First-principles data

- ScFe2 (Fd-3m): SevenNet-0 (machine-learned potential) mean atomic volume 14.0 Å^3/atom; vs expt.: volume 14.53 Å³/atom (diffraction)
- TiMoTe4 (P-6m2): LDA mean atomic volume 24.9 Å^3/atom